Calculated properties

## Ta3NbN4 (tantalum niobium nitride) (Imm2)
DFT-r2SCAN results
mean density of states in a window of roughly ±0.2 eV centred on EF: 0.032 states/eV per atom

## Ba-Pt-Bi compound BaPtBi3 (Pmn21)
DFT-PBEsol results
heat of formation: -0.51 eV atom⁻¹

## Ni-Cu compound NiCu2 (P-3m1)
MACE-MPA-0 (machine-learned potential) results
heat of formation: 0.01 eV atom⁻¹

## Ba4BiTeO (Cmcm)
SOGGA11 results
mean density of states in a window of roughly ±0.4 eV centred on EF: 0.686 states/eV per atom

## Cd2SSe (Pm), neutral Li interstitial, 24-atom cell, from the pure elements
DFT-HSE06 results
remark: doubtful: it includes the strain energy of another functional's geometry
energy of formation: -0.06 eV

## Sc2InS (R3m), (11-20) surface, 8.8 Å film
vdW-DF3-opt2 results
γ_surf: 1.27 J m-2

## K4CdCl6 (potassium cadmium chloride) (R-3c), neutral native Cd interstitial (Cd_i), periodic cell with 44 atoms
DFT-r2SCAN results
largest displacement of a host atom: 1.858 angstrom

## Ti-Cu-Sn compound TiCuSn4 (P4/mcc)
DFT-r2SCAN results
bulk elastic modulus: 80 GPa

## La2Cu4GeSb3 (P-4m2)
DFT-HSE06 results
cell volume per atom: 21.1 Å^3/atom

## Pb4AsI5 (C2/m), (100) surface, 9.6 Å film
HISS+SOC results
remark: doubtful: it includes the strain energy of another functional's geometry
γ_surf: 0.04 J m-2

## SrMgZnGe2 (strontium magnesium zinc germanide) (I-4m2)
DFT-HSE06 results
mean density of states in a window of roughly ±0.4 eV centred on EF: 0.228 states/eV per atom

## YAlO3 (yttrium aluminum oxide) (Pnma), W on the Al site (WAl), 1 in every 8 substituted
DFT-r2SCAN results
calculated largest energy gap near the Fermi level: 3.194 eV
calculated occupied-unoccupied gap: 1.778 eV

## Hf-Zr-Rh compound HfZr2Rh3, (001)-cut slab, thickness ≈ 15 Å, indices referred to the ordered cell
rev-vdW-DF2 results
work function Φ: 4.14 eV

## HfCo6Zn5, (010) film, about 12 Å thick ({110} on the underlying cubic axes), with Li for the outermost Zn
DFT-r2SCAN results
remark: doubtful: the run may have ended in a false, metastable or unconverged electronic or spin state
net magnetization: 0.24 μB/atom

## BaMgAsH (P3m1)
DFT-PBEsol results
cell volume per atom: 21.4 Å^3/atom

## Sr (Im-3m), (111) face, film 10.8 angstroms in thickness
DFT-r2SCAN results
mean density of states in a window of roughly ±0.2 eV centred on EF: 1.425 states/eV per atom

## ThSi2-type YSi2
DFT-r2SCAN results
a: 3.990 angstrom
lattice parameter c: 14.45 angstrom
lab value: a = 4.04, c = 13.42 Å (alpha-ThSi2 type)

## hexagonal PdTe, W on the Pd site (WPd), 1 in every 16 substituted
optB88-vdW results
mean density of states in a window of roughly ±0.4 eV centred on EF: 0.604 states/eV per atom

## WMoSSe2Te (P3m1)
B1WC results
calculated largest energy gap near the Fermi level: 0.346 eV
calculated occupied-unoccupied gap: 0.346 eV

## SrAgTeF (P4/nmm), (100) surface, 8.6 Å film
DFT (LDA) results
CBM depth below vacuum: 2.44 eV

## SnGe3SeTe3 (Cm), neutral Te vacancy (next to 4 Ge and 2 Sn), 48-atom cell, from the pure elements
LAK results
remark: doubtful: it includes the strain energy of another functional's geometry
energy of formation: 1.57 eV

## L12-ordered Fe3Pt
WC results
mean density of states in a window of roughly ±0.4 eV centred on EF: 1.206 states/eV per atom
spin polarization near the Fermi level: -43.74 %
maximum local spin moment: 2.627 μ_B
lab value: ordered moment 2.7 μB (for Fe)

## Pd-Au-Bi compound Pd4Au4Bi (I4/mmm), (100) face, film 8.7 angstroms in thickness
PET-OMAD-S (machine-learned potential) results
γ_surf: 1.39 J m-2

## SnPb5S3Te2Se (Cm)
MGGAC results
remark: doubtful
conduction-band effective mass: 0.24 m0

## In4Ga4Se7Te (P1), Zn on the In site (ZnIn) (site 1 of 4), 1 in every 8 substituted
rev-vdW-DF2 results
remark: doubtful: it includes the strain energy of another functional's geometry
substitutional energy: 0.37 eV

## Ca2GeS4 (P21), neutral S vacancy (site 1 of 4), 28-atom cell
r2SCAN+D3(BJ) results
calculated largest energy gap near the Fermi level: 2.515 eV
calculated occupied-unoccupied gap: 2.515 eV

## WC-type ZrSe (P-6m2)
PET-OMat-S (machine-learned potential) results
cell volume per atom: 20.2 Å^3/atom

## Ga2AlP2As (Pmm2), neutral Al vacancy (next to 2 As and 2 P), 24-atom cell, from the pure elements
rMS-RPBEl results
remark: doubtful: it includes the strain energy of another functional's geometry
energy of formation: 4.31 eV

## Cr3PdN (chromium palladium nitride) (R-3m), Cu on the Pd site (CuPd), 1 in every 7 substituted
DFT-r2SCAN results
mean density of states in a window of roughly ±0.4 eV centred on EF: 0.957 states/eV per atom
spin polarization near the Fermi level: 37.87 %
net magnetic moment of the simulation cell (spin only): 40.25 μ_B
maximum local spin moment: 1.926 μ_B

## HgTeSe2, Sb on the Se site (SbSe) in a sheet, 1 in every 24 substituted
DFT-r2SCAN results
substitutional energy: 0.93 eV

## fluorite PaO2, (110) face, film 7.6 angstroms in thickness
HISS results
remark: doubtful: it includes the strain energy of another functional's geometry
γ_surf: 1.38 J m-2

## MnS2O6F2 (P-3), 2D slab, layer number N = 1
PBEsol+DMFT results
largest long-lived d-shell local moment in the paramagnetic state: 4.862 μ_B
largest unscreened (instantaneous) d-shell local moment: 4.876 μ_B